DFT results

Q: What does r2SCAN+rVV10 give for TiHfTaSe₆ (No. 156)?
A: The formation energy is -1.2 eV/atom.

Q: What does PET-OMat-S (machine-learned potential) give for In₆AlSb₇ (No. 160)?
A: The formation energy is -0.1 eV/atom.

Q: What does HSE06 give for ZrNbMoCu (No. 216) (lattice fixed to that of ZrNbMoIr)?
A: The theoretical band gap is 0.0 eV.

Task: estimate the HSE06 result for Pb₅SnS₄Se₂ (No. 164).
Answer: volume 27 Å³/atom

Q: What does LDA give for HfNbCSn (No. 186)?
A: The formation energy is -0.7 eV/atom.

Q: What does LDA give for InAlSe₂ (No. 160)?
A: The lowest optical phonon at the zone centre (negative if imaginary) is 47.32 cm⁻¹.

Task: estimate the vdW-DF3-opt1 result for CuHg₂BS₄ (No. 82).
Answer: volume 19 Å³/atom

Task: estimate the PBEsol result for HfNiP (No. 187) (-2.4% equibiaxial strain in (0001)) (remark: without LO-TO splitting).
Answer: highest zone-center phonon 499 cm-1

Task: estimate the HSE06 result for Ca2Ag (I4/mcm).
Answer: theoretical band gap 0.0 eV

Q: What does r2SCAN+D3(BJ) give for Sr₂ZnTe₂F₂ (No. 115) (+3.6% equibiaxial strain in (100))?
A: The theoretical smallest direct gap is 1.724 eV.

Task: estimate the r2SCAN+D3(BJ) result for vanadium pentafluoride (No. 85) (at 1.5 GPa).
Answer: volume 12 Å³/atom
Experimentally, VF5 (Pnma) at ambient pressure has a volume of 14.16 Å³/atom (diffraction).

Task: estimate the LDA result for MgZn3S2Te2 (R3m) (remark: doubtful: it includes the strain energy of another functional's geometry).
Answer: formation energy -0.6 eV/atom